Calculated properties

L21 TiCo$_{2}$Sn | BLYP | total magnetic moment per atom 0.5 Bohr magnetons per atom; vs measured: net moment = 0.492 μB/atom (at 5 K, by SQUID magnetometry, on a polycrystal)
EuY$_{2}$O$_{4}$I (P4/mmm), on the lattice of EuSb2O4I | PBEsol | total magnetic moment per atom 0.8 Bohr magnetons per atom
Ti$_{4}$WCu$_{3}$ (P4/mmm) | PBEsol | total magnetic moment per atom 0.2 Bohr magnetons per atom
CrMo (Fd-3m), on the lattice of VMo | WC | total magnetic moment per atom 0.0 Bohr magnetons per atom
BaSr$_{2}$NiS$_{4}$ (C2/c) | r²SCAN50 (remark: not the ground state) | total magnetic moment per atom 0.2 Bohr magnetons per atom
HfV3N2 (Amm2), on the lattice of HfZr3N2 | LDA | total magnetic moment per atom 0.1 Bohr magnetons per atom
Ti$_{6}$Zn$_{4}$AlCd (C2/m) | optPBE-vdW (remark: doubtful) | total magnetic moment per atom 0.2 Bohr magnetons per atom
Mg$_{3}$VO$_{4}$ (P2/c) | HSE06 | total magnetic moment per atom 0.0 Bohr magnetons per atom